Calculated properties

## Co4GdP4 in P4/mmm, tetragonal
r²SCAN results
V/N: 15 Å³/atom

## Zr2Fe in I4/mcm
GGA-PBE results
V/N: 19 Å³/atom
experiment: volume 19.01 Å³/atom (diffraction)

## Al2LuLaO6 in Pmn21, orthorhombic
r2SCAN+rVV10 results
V/N: 10 Å³/atom

## ScZnRbF6 in F-43m, cubic
r²SCAN results
V/N: 15 Å³/atom

## chalcopyrite cadmium germanium arsenide
HSE06+D3 results
V/N: 24 Å³/atom

## GaIrBa2 in Pnma, orthorhombic
r²SCAN results
V/N: 32 Å³/atom

## NbS2I2 in P-1, triclinic
r2SCAN+rVV10 results
V/N: 29 Å³/atom

## Cs2Ag2IBr3 in Pmma
r2SCAN+rVV10 results
V/N: 34 Å³/atom

## CsBaPt4 in F-43m
GGA-PBE results
V/N: 22 Å³/atom

## NbSe2Br2 in C2/m, monoclinic
r2SCAN+rVV10 results
V/N: 26 Å³/atom
experiment: volume 25.58 Å³/atom (293 K, diffraction)

## zinc rhodium oxide in Fd-3m, cubic
r²SCAN results
V/N: 11 Å³/atom
experiment: volume 11.12 Å³/atom (diffraction)

## CuZr2Sb3 in P-4m2, tetragonal
r²SCAN results
V/N: 22 Å³/atom
experiment: volume 22.51 Å³/atom (diffraction)